Calculated properties

We ran r²SCAN on tetragonal Ti5Re4Al (space group P4/mmm) and found that its volume per atom is 15 Å³ per atom.
We ran r²SCAN on rhombohedral Sr2CuGa (space group R3m) and found that its volume per atom is 33 Å³ per atom.
We ran r²SCAN on rhombohedral Nd6NpO12 (space group R-3) and found that its volume per atom is 16 Å³ per atom.
We ran r²SCAN on chalcopyrite AgGaSe2 (space group I-42d) and found that its volume per atom is 25 Å³ per atom. In experiments on it, the volume is 24.42 Å³/atom (diffraction).
We ran r2SCAN+rVV10 on cubic Ga4BiSb3 (space group P-43m) and found that its volume per atom is 29 Å³ per atom.
When monoclinic CuGa3As2Te2 (space group C2) is calculated with r2SCAN+rVV10, the volume per atom is 25 Å³ per atom.
We ran r²SCAN on rhombohedral Mg3MoO6 (space group R3) and found that its volume per atom is 10 Å³ per atom.
When RaNb7O9 (space group P4/mmm) is calculated with r²SCAN, the volume per atom is 13 Å³ per atom.